First-principles data

hexagonal ordered MoSe$_{1.5}$Te$_{0.5}$ (P-6m2) was studied in rVV10, where its E$_f$ equals -0.47 eV per atom. Within DFT (r2SCAN), Ca6S5Se (C2/m) (at 6 GPa) is found to have a first-shell Se bond distance (max.) of 2.834 Å and a dilatation ΔV/V of -8.094 %. CaF2-type NiSi$_2$ (+3.6% biaxial strain in the (111) plane) was studied in GFN1-xTB (tight binding), where its lowest Γ-point phonon frequency excluding acoustic modes (imaginary reported as negative) equals 128.6 1/cm. Within HSE06+BSE, orthorhombic LiHfNO (Pmmn) is found to have a n(589 nm) with excitonic effects of 2.489. Within hybrid DFT (HSE06), orthorhombic Cd$_2$SnO$_4$ (-2.4% biaxial strain in the (100) plane) is found to have a cell volume per atom of 12.3 Å³ per atom. As measured, unstrained Cd2SnO4 (Pbam) has a volume of 12.51 Å³/atom (diffraction). Within B3PW91, monoclinic PoTeSe$_4$ (P2/m) (+5.4% shear strain between [100] and [010]) (remark: doubtful: the k-points may have missed a band edge, or a crossing of bands) is found to have a computed VBM–CBM gap of 0.95 eV. Within DFT (PBEsol), cubic TiFeIrIn (F-43m) is found to have a cell volume per atom of 14.5 Å³ per atom. tetragonal YRuGe$_3$ (I4mm) was studied in hybrid DFT (HSE06), where its single-crystal elastic constant C33 equals 180.6 GPa, its single-crystal elastic constant C44 equals 43.54 GPa, its Poisson's ratio from the Hill-averaged bulk and shear moduli equals 0.321, its longitudinal wave velocity of the polycrystalline aggregate equals 4.947 km s⁻¹, its isotropic aggregate V$_S$ equals 2.540 km s⁻¹ and its θ$_D$ from the mean sound velocity equals 318.8 K. rock salt CaSe (+1.5% uniaxial strain along [111], other dimensions held) was studied in DD-RSH-CAM, where its computed minimum direct energy gap equals 4.502 eV. Measurements on unstrained CaSe (Fm-3m) find a smallest direct gap of 4.9 eV. trigonal LiFeF$_6$ (P312) (on the lattice of LiRuF6) was studied in DFT (r2SCAN) (remark: without LO-TO splitting), where its top zone-centre optical mode equals 675 1/cm. Within mBEEF, orthorhombic Sr$_2$CuGa$_3$ (Pmm2) is found to have a density of states within about 0.2 eV of the Fermi energy of 0.629 states/eV per atom. rhombohedral Bi$_2$SSe$_2$ (R-3m) was studied in DFT-LDA, where its computed VBM–CBM gap equals 0.30 eV.